Computed values

[r2SCAN+D3(BJ)] InGaSSe (R3m), +3% uniaxial strain along [11-20]: atomic volume = 26 Å³ per atom
[EAM (force field)] L12 TaCo3 (Pm-3m), -3% biaxial strain in the (111) plane: atomic volume = 12 Å³ per atom [lab value: unstrained TaCo3 (Pm-3m): volume = 12.36 Å³/atom (diffraction)]
[DFT (PBE)] Li7Ge2 (Cmmm): atomic volume = 15 Å³ per atom
[r2SCAN+rVV10+SOC] Cd3SeTe2 (I-4m2): atomic volume = 32 Å³ per atom
[EAM (force field)] Ni2Cu3 (C2/m), -3% uniaxial strain along [100]: atomic volume = 11 Å³ per atom
[r2SCAN meta-GGA] Hf2Sn2S7Se (Cm): atomic volume = 24 Å³ per atom
[DFT (PBEsol)] Li2TiWO6 (R3), at 3 GPa: atomic volume = 10 Å³ per atom
[optB88-vdW] NbZr2CN2 (P3m1): atomic volume = 12 Å³ per atom
[PET-OMat-S (machine-learned potential)] Au3SnSb (P2/m): atomic volume = 24 Å³ per atom
[DFT (PBE)] La4PdNiO8 (C2/m) (remark: not the ground state): atomic volume = 15 Å³ per atom
[DFT (PBEsol)] AgInGe2O6 (R-3): atomic volume = 14 Å³ per atom
[r2SCAN+rVV10] ZnSiN2 (P-6m2): atomic volume = 12 Å³ per atom